First-principles data

[HSE06] γ-Ca₃P₂O₈: cell volume per atom = 11.5 Å3/atom; vs experiment: volume 11.42 Å³/atom (diffraction)
[r2SCAN] Ba8GdZrTi5TaO24 [Cm]: incompressibility = 124 GPa